compound, space group, case, functional, remark, result, observed
BaSrZr2O6, "Pmm2, No. 25", -, GGA-PBEsol, -, θD from elastic constants 518.8 K, -
In6PAs5, "P3m1, No. 156", -, SCAN, -, calculated band gap 0.0 eV, -
SnSi2Ge3, Cm, Imm2 order, GGA-PBEsol, -, calculated band gap 0.2 eV, -
InTe, Pm-3m, -, r²SCAN, doubtful, mean density of states in a window of roughly ±0.2 eV centred on EF 0.532 states/eV per atom; ⟨vF⟩ 7.738 10⁵ m/s, -
GdLaRu4Si4, Cmmm, +0.5% biaxial strain in the (010) plane, GGA-PBEsol, -, volume 17 A^3/atom, -
Li2Zn2PAs, "R3m, No. 160", +3.6% (0001) biaxial strain, GGA-PBE, -, strain energy per atom 16.38 meV/atom; direction-averaged in-plane stress σip (positive for tension) 4.188 GPa, -
beta-cristobalite SiO2, "I-42d, No. 122", at p = 2.5 GPa, GGA-PBEsol, -, "relative permittivity εr (electronic contribution, averaged over directions) 2.331", SiO2 (amorphous) at ambient pressure: electronic permittivity = 2.25
cubic PbTiO3, -, -, GGA-PBEsol, -, volume 12 A^3/atom, "PbTiO3 (P4mm): volume = 12.66 Å³/atom (90 K, diffraction)"
VCoNiSi3, "R3m, No. 160", uniaxial strain ε = +3.6% along [0001], GGA-PBEsol, -, mean density of states in a window of roughly ±0.4 eV centred on EF 0.513 states/eV per atom; strain energy per atom 13.49 meV/atom; uniaxial tensile stress (negative in compression) 8.989 GPa, -
AgBiCr2O8, "I-4, No. 82", +3.6% [100]/[001] shear strain, GGA-PBEsol, -, strain energy per atom 1.408 meV/atom; σ_shear 1.023 GPa, -
SrCN2, "R-3m, No. 166", at the lattice parameters of CaCN2, optB88-vdW, without LO-TO splitting, highest Γ-point phonon frequency 2118 cm⁻¹, -
Cs2NiO2, I4/mmm, -, MACE-MPA-0 (machine-learned potential), -, bulk modulus K 24 GPa, -
Nb4Pd3P8, "P-4m2, No. 115", at p = 9 GPa, AM05, -, calculated band gap 0.0 eV, -
InGaAlAs3, "P3m1, No. 156", -3% (0001) biaxial strain, GGA-PBE, -, volume 24 A^3/atom, -
Ni2SiO4, Fd-3m, no spin, GGA-PBEsol, -, a 7.996 angstrom; D_calc 5.443 g/cm3; mean nearest-neighbour distance 1.774 angstrom, "Ni2SiO4 (spinel, Fd-3m): density = 5.35 g/cm³ (298 K, X-ray); Ni2SiO4 (γ (spinel), Fd-3m): a = 8.043 Å (296 K, X-ray diffraction)"
hexagonal diamond Si, "P63/mmc, No. 194", uniaxial strain ε = +1.6% along [0001], GFN1-xTB (tight binding), -, lowest ω_opt(Γ) (< 0 if imaginary) 94.36 cm⁻¹, -
Zr2VTiSe8, -, two-dimensional (2D) nanosheet, GGA-PBEsol, -, near-EF spin polarization 59.91 %; maximum spin magnetic moment on a single atom 1.026 μB, -
WMo2N3, "C2/m, No. 12", uniaxial strain ε = -1.2% along [001], GGA-PBEsol, -, a 14.77 angstrom; length of lattice vector b 2.835 angstrom; unit-cell edge length c 5.608 angstrom; D_calc 11.82 g/cm3; mean nearest-neighbour distance 2.148 angstrom; shortest bond length from W to its first coordination sphere 2.140 angstrom, -
In2ScGaO6, P-6m2, -, MACE-MPA-0 (machine-learned potential), -, C44 73.92 GPa; νH 0.317; polycrystalline longitudinal elastic wave velocity vl 6.388 km/s; vt (polycrystal) 3.309 km/s; θD from elastic constants 473.5 K, -
SnSi2O6, C2, -1.5% biaxial strain in the (001) plane, GGA-PBEsol, -, a 9.044 angstrom; length of lattice vector b 4.792 angstrom; unit-cell edge length c 5.718 angstrom; D_calc 3.630 g/cm3; mean nearest-neighbour distance 1.669 angstrom; shortest bond length from O to its first coordination sphere 1.630 angstrom, -
CuPt-ordered GaAlAs2, R3m, "+3.6% uniaxial strain along [0001], other dimensions held", PET-OMAD-S (machine-learned potential), without LO-TO splitting, highest Γ-point phonon frequency 336 cm⁻¹, -
CuGaS2, P4/mmm, -2.4% uniaxial strain along [001], DFT-LDA, -, volume 15 A^3/atom, unstrained CuGaS2 (I-42d): volume = 18.75 Å³/atom (diffraction)
InGa, "R-3m, No. 166", -, RPBE, -, ΔHf 0.0 eV/atom, -
CuO, "P42/mmc, No. 131", -, GGA-PBEsol, without LO-TO splitting, highest Γ-point phonon frequency 542 cm⁻¹, "CuO (monoclinic tenorite, C2/c): highest zone-centre phonon = 633.5 cm⁻¹ (powder, in situ Raman)"